- 1T-FeCl<sub>2</sub> in #164: LDA cell volume per atom 18.7 Å³ per atom; vs lab value: FeCl2 (R-3m): volume 21.91 Å³/atom (diffraction)
- AlIn3NSb3 in R3m, under +1.2% of biaxial strain in the (0001) plane (on the ordered crystal's own axes): r2SCAN+D3(BJ)-ATM calculated energy gap between occupied and unoccupied states 0.000 eV
- Sn2Sb2Se5 in Cm, (010) surface, 11.8 Å film: r2SCAN CBM depth below vacuum 3.75 eV
- RuIrO<sub>4</sub> in #65, phosphorus-on-oxygen substitution (P<sub>O</sub>) (next to 2 Ir and 1 Ru), doped at 1 in 16, biaxially strained by -1.5% in the (100) plane (tetragonal {110}): PBEsol density of states N(E) averaged over approximately E<sub>F</sub> ± 0.4 eV 0.509 states/eV per atom